When trigonal V$_{2}$C (P$\bar{3}$m1) is calculated with DFT-r2SCAN, the density is 5.86 g/cm³, the energy above competing phases is 12 meV/atom, the cohesive energy is 6.21 eV/atom and the states at Fermi level is 0.35 per eV per atom. In experiments on it, the density is 5.75 g/cm³ (Mo2C type, x-ray).
When trigonal Li$_{2}$BaSe$_{2}$ (P$\bar{3}$m1) is calculated with AFQMC on cohesion (with the RPA's size correction), the cohesive energy by AFQMC is 3.872 eV per atom and the share of the cohesive energy that comes from correlation is 29 %.
We ran DFT-r2SCAN on the (11$\bar{3}$) face of triclinic Na$_{6}$Be$_{8}$O$_{11}$ (P$\bar{1}$) (remark: may be polar) and found that its surface energy is 0.84 J/m².
We ran spin-polarised G₀W₀@r2SCAN (with PBEsol+U's spin-orbit coupling added) on orthorhombic LaFeO$_{3}$ (Pnma) (start: r²SCAN) and found that its band gap by G0W0 from r2SCAN with spin-orbit coupling is 2.83 eV, its splitting of the conduction edge between the spins by G0W0 from r2SCAN with spin-orbit coupling is 0.00 eV and its margin from the conduction edge up to the lowest empty d level by G0W0 from r2SCAN with spin-orbit coupling is 0.00 eV.
When tetragonal MgAl$_{2}$SiN$_{4}$ (I$\bar{4}$2m) is calculated with r2SCANh, the volume is 10.4 Å³ per atom.
We ran r2SCAN+rVV10 on cubic YF$_{3}$ (Pm$\bar{3}$m) and found that its density is 2.96 g/cm³, its energy above competing phases is 165 meV/atom and its cohesive energy is 6.13 eV/atom. In the lab, YF3 (Pnma) shows a density of 5.069 g/cm³ and a cohesive energy of 6.14 eV per atom (heats of formation).
We ran r2SCAN linear response on tetragonal Nb$_{2}$MnB$_{2}$ (P4/mbm) (transition: Néel) and found that its Curie-Weiss temperature by linear response is 550 K.
When tetragonal Ag$_{2}$CuNbTe$_{4}$ (P$\bar{4}$2m) is calculated with an optimally tuned hybrid (PBE-based), the tuned share of exact exchange at short range is 23.7 % and the spread of the Wannier function that it's tuned on is 3.31 Å².
We ran DFT-r2SCAN on monoclinic CaMn$_{3}$Al$_{9}$ (C2/m) and found that its energy of formation is -0.27 eV per atom.
When tetragonal K$_{2}$SiN$_{2}$ (I$\bar{4}$2d) is calculated with AFQMC on cohesion (against r2SCAN), the correction by AFQMC to the cohesive energy is 0.03 eV per atom.
When V9O17 (P-1) is calculated with derived from the RPA on the spins' coupling (on r2SCAN+U's orbitals) (remark: too small to rank the orders), the lead of the best antiparallel order over parallel spins by the RPA is -1 meV per magnetic atom.
When trigonal Li$_{2}$NiO$_{2}$ (P$\bar{3}$m1) (start: r²SCAN) is calculated with G₀W₀@r2SCAN, the band gap by G0W0 from r2SCAN is 5.34 eV, the least direct gap within one spin by G0W0 from r2SCAN is 5.41 eV, the splitting of the conduction edge between the spins by G0W0 from r2SCAN is 0.00 eV and the splitting of the valence edge between the spins by G0W0 from r2SCAN is 0.00 eV.
When TiAl3C3 (P63/mmc) is calculated with DFT-r2SCAN, the volume is 10.9 Å³ per atom.
We ran spin-polarised G₀W₀@r2SCAN on orthorhombic MnVO$_{4}$ (Imma) (start: r²SCAN) and found that its margin from the conduction edge up to the lowest empty d level by G0W0 from r2SCAN is 0.00 eV.
We ran PBEsol+DMFT at 600 K with a fixed double counting on Mo (Im-3m) and found that its magnetic ions' share of the states at the poorer edge of the gap by DMFT, taken as 0 if there is no gap or a wide band sets it is 0.00 %.
We ran DFT-r2SCAN on orthorhombic La$_{5}$Ge$_{6}$ (Cmmm) and found that its energy of formation is -0.88 eV per atom.
When tI32-BaGe$_{3}$ is calculated with DFT-r2SCAN, the density is 5.99 g/cm³, the energy above competing phases is 142 meV/atom, the cohesive energy is 3.75 eV/atom and the states at Fermi level is 0.39 per eV per atom.
We ran r2SCAN+rVV10 on the (010) surface of KSbS2 (C2/c) and found that its surface energy is 0.27 J/m².
When hexagonal ZrCoSn (P$\bar{6}$2m) (double counting: fixed, kelvin: 600) is calculated with r2SCAN+DMFT at 600 K with a fixed double counting, the magnetic ions' share of the states at the poorer edge of the gap by DMFT, taken as 0 if there is no gap or a wide band sets it is 0.00 %.
When the (10-10) surface of NiAs-type PtBi (P63/mmc) is calculated with DFT-r2SCAN, the work function is 4.16 eV.
We ran DFT-r2SCAN on cubic HgCu$_{4}$Er (F$\bar{4}$3m, cubic) (remark: 4f moments left out) and found that its net moment is 0.00 μB per atom.
When triclinic Ni$_{9}$O$_{10}$ (P$\bar{1}$) is calculated with DFT-r2SCAN, the bulk modulus is 196 GPa.
We ran DFT-r2SCAN on hexagonal Mn$_{3}$Ge and found that its magnetisation with spins free to turn is 0.00 T and its lead of the lowest order, collinear or not, over parallel spins is 201 meV per magnetic atom.
When orthorhombic MoFeSi (Pnma) is calculated with DFT-r2SCAN, the energy of formation is -0.30 eV per atom.
We ran DFT-r2SCAN on V5SiC2 (Cmcm) and found that its volume is 11.2 Å³ per atom.
We ran DFT-PBEsol on TaO (Pm-3m) and found that its energy of formation is -2.07 eV per atom.
We ran DFT-r2SCAN on orthorhombic Ta$_{3}$GaC (Cmcm) and found that its volume is 14.6 Å³ per atom.
When CaGeTe2 (Pm) is calculated with r2SCAN+rVV10, the volume is 30.5 Å³ per atom.
When triclinic V$_{4}$O$_{7}$F$_{5}$ (P1) is calculated with r2SCAN+U, the density is 3.40 g/cm³ and the energy above competing phases is 7 meV/atom.
We ran DFT-HSE06 on rhombohedral CaAl$_{2}$O(BO$_{3}$)$_{2}$ (R$\bar{3}$c) and found that its computed least direct gap is 6.59 eV.
We ran DFT-r2SCAN on AgPtO2 (P2/m) and found that its density is 10.24 g/cm³, its energy above competing phases is 23 meV/atom and its cohesive energy is 4.02 eV/atom.
When orthorhombic CuCdVO$_{4}$ (Cmcm) is calculated with DFT-r2SCAN, the volume is 12.5 Å³ per atom. Measurements on CuCdVO4 (Cmcm) find a volume of 12.72 Å³/atom (diffraction).